{"formula": "Ge1 S1 Se1", "sg": "Ima2", "xc": "r²SCAN+rVV10", "average electron effective mass [m₀]": 0.55}
{"formula": "Sb1 Ti3", "sg": "Cmcm", "xc": "DFT-LDA", "volume [Å³/atom]": 16.6, "experiment": "Sb1 Ti3 (Pm-3n): volume 17.76 Å³/atom (diffraction)"}